Computed values

optPBE-vdW predicts that a (100) slab of Rh-Co compound RhCo₂ (space group P4/nmm) (film 6.5 angstroms in thickness) has a density of states within about 0.2 eV of the Fermi energy of 1.407 states/eV per atom, a spin polarization near the Fermi level of -34.66 % and a largest local spin magnetic moment μ_spin of 1.809 μ_B.

BEEF-vdW gives RhPt2Zn3 (space group P4/mmm) (remark: without LO-TO splitting) a maximum zone-center phonon frequency (no LO-TO splitting) of 213 cm^-1.

DFT (PBEsol) predicts that a (010) slab of Ti-Ru-Al compound TiRu₃Al₂ (space group Cmmm) (film 12.7 angstroms in thickness) has a vacuum work function of 4.76 eV.

mBEEF predicts that the Cr-Fe-Ir compound Cr₃Fe₂Ir₄ (space group Immm) (remark: not the ground state) has a computed VBM–CBM gap of 0.00 eV.

HSE06 hybrid DFT predicts that a (112̄0) slab of TaMoN (tantalum molybdenum nitride) (space group R3m) (film 4.4 angstroms in thickness) has a vacuum work function of 3.65 eV.

HSE06 hybrid DFT gives a (010) slab of AgCd₂GaSe₄ (silver cadmium gallium selenide) (space group Cm) (film 10.4 angstroms in thickness) an electron affinity (EA) of 4.15 eV.

r2SCAN+SOC gives ZrCuGe (zirconium copper germanide) (space group Pnma) a density of states within about 0.4 eV of the Fermi energy of 0.406 states/eV per atom.

r2SCAN+SOC predicts that LaCuIrGe₂ (lanthanum copper iridium germanide) (space group I4̄m2) has a V/N of 18.6 Å³ per atom.

r2SCAN meta-GGA predicts that neutral antisite aluminum on the gallium sublattice (AlGa) (4-fold site) in Ba-Zn-Ga-Al compound Ba₂ZnGa₃Al₄ (space group P4̄m2) (30-atom simulation cell) has a density of states within about 0.4 eV of the Fermi energy of 0.269 states/eV per atom.

BEEF-vdW predicts that Co substituting for Si (next to 1 Ge, 2 Si and 1 Sn) in Si4Ge3Sn (space group Cmm2) (1 in 16) (remark: doubtful: it includes the strain energy of another functional's geometry) has an energy of substitution of 1.26 eV.

r2SCAN+D3(BJ) predicts that a 2D sheet of vanadium(III) chloride (space group P3̄1m) (thickness 1 layer) has an ionization potential (IP) of 6.64 eV.

DFT (PBEsol) predicts that Hf₂ZrO (hafnium zirconium oxide) (space group Pnna) has an enthalpy of formation of -1.42 eV/atom.

TM gives a neutral O vacancy in a sheet of CuAsO2 (32-atom cell) (remark: doubtful) an ionization potential (IP) of 4.52 eV.

HSE06 hybrid DFT gives germanium substituting for titanium (GeTi) (6-fold site) in epsilon-titanium monoxide (1 out of 18) a density of states within about 0.4 eV of the Fermi energy of 0.098 states/eV per atom.

HSE06 hybrid DFT gives neutral antisite aluminum on the nickel sublattice (AlNi) (site 1 of 3) in Ru-Co-Ni-Al compound Ru₂CoNi₃Al₆ (space group P3m1) (36-atom simulation cell) a density of states within about 0.4 eV of the Fermi energy of 0.269 states/eV per atom.

HSE06 hybrid DFT predicts that a neutral rhodium vacancy (VRh) in Ca-Rh-Zn compound Ca₂RhZn₃ (space group R3̄m) (pure-element reservoirs, 24-atom supercell) (remark: doubtful: it includes the strain energy of another functional's geometry) has a formation enthalpy of 2.32 eV.

r2SCAN meta-GGA predicts that a (100) slab of Zr-Ni-Cu compound ZrNi₂Cu (space group I4/mmm) (film 7.6 angstroms in thickness) has an E_surf of 2.16 J m-2.

DFT (PBEsol) gives a (110) slab of Pb₄CdS₅ (lead cadmium sulfide) (space group I4) (film 6.5 angstroms in thickness) an E_surf of 0.28 J m-2.

DFT-LDA predicts that a neutral native lanthanum interstitial (Laᵢ) in La₅CSe₄ (space group I4) (pure-element reservoirs, 40-atom supercell) (remark: doubtful: it includes the strain energy of another functional's geometry) has a formation enthalpy of 2.28 eV.

HSE06 hybrid DFT gives Cd substituting for Au in Sc3NiAu2 (space group P4/mmm) (1 in 8) a density of states within about 0.4 eV of the Fermi energy of 0.532 states/eV per atom.

DFT-LDA gives a neutral Te vacancy (site 1 of 3) in a sheet of Hf2PtSe3Te3 (27-atom cell) a computed max. energy gap near E_F of 0.625 eV and a computed E_gap (HOMO-LUMO) of 0.625 eV.

DFT (PBEsol) gives barium substituting for strontium (BaSr) (site 1 of 2) in Sr₈AuN₄ (strontium gold nitride) (space group R3̄m) (1 out of 16) a density of states within about 0.4 eV of the Fermi energy of 0.272 states/eV per atom.

r2SCAN meta-GGA gives Nb4Co3PtGe4 (space group Pm) a V/N of 14.4 Å³ per atom.

r2SCAN meta-GGA gives CsCl-type rubidium hydride a computed max. energy gap near E_F of 2.936 eV and a computed E_gap (HOMO-LUMO) of 2.936 eV. Experimentally, RbH (Fm-3m) has a band gap of 4.91 eV (powder, optical transmission).